Simulation summary

At the r²SCAN+D4 level, Zr5Pb3 (space group P63/mcm) shows a cell volume per atom of 23.5 Å³/atom. In experiments on it, the volume is 23.04 Å³/atom (diffraction).

According to LAK, B2 ScIr (space group Pm3̄m, no. 221) has an a of 3.243 Å. In experiments on ScIr (Pm-3m), a = 3.205 Å (CsCl type).

At the BEEF-vdW level, bixbyite indium oxide shows a formation energy per atom of -1.58 eV/atom. As measured, In2O3 (Ia-3) has a formation enthalpy of -925.79 kJ/mol (cubic, 298.15 K).

According to MS2, NaV₂O₄ (space group C2/c, no. 15) has a formation energy per atom of -2.43 eV/atom.

At the HSEsol level, CaTe₂O₅ (space group P2₁/c, no. 14) shows a calculated band-gap energy of 4.66 eV.

At the HSE06 hybrid DFT level, HfAu₂ (space group I4/mmm, no. 139) shows an a of 3.586 Å and a cell length c of 8.539 Å. Experimentally, it has a = 3.527, c = 8.663 Å (MoSi2 type).

According to r²SCANh, K₂Ce(PO₄)₂ (space group I4₁/amd, no. 141) has an a of 6.833 Å and a cell length c of 17.674 Å. When K2Ce(PO4)2 (I41/amd) is measured, a = 7.032, c = 16.68 Å (diffraction).

According to optB88-vdW, RbPb2Br5 (space group I4/mcm) has a calculated band-gap energy of 2.92 eV. Experiment gives RbPb2Br5 (I4/mcm) an optical gap of 3.51 eV (tetragonal layered, powder, optical absorption spectroscopy).

According to PET-OMat (a learned potential that was trained on PBE), at its own relaxed structure and not DFT's, GdRh₂ (space group Fd3̄m, no. 227) has a formation energy per atom of -0.70 eV/atom. Experimentally, GdRh2 (Fd-3m) has a formation enthalpy of -196.2 kJ/mol (powder, direct synthesis calorimetry).

According to AM05, KSbSe₂ (space group P1̄, no. 2) has a calculated band-gap energy of 1.15 eV.

At the vdW-DF3-opt2 level, Er2CdS4 (space group Fd-3m) shows an a of 11.114 Å. In the lab, Er2CdS4 (Fd-3m) shows a = 11.198 Å (spinel).

According to r²SCANh, Pb2Nb2O3(SeO3)4 (space group C2/c) (on the r2SCAN structure) has a calculated band-gap energy of 3.75 eV. In the lab, Pb2Nb2O3(SeO3)4 (monoclinic) shows a band gap of 3.15 eV.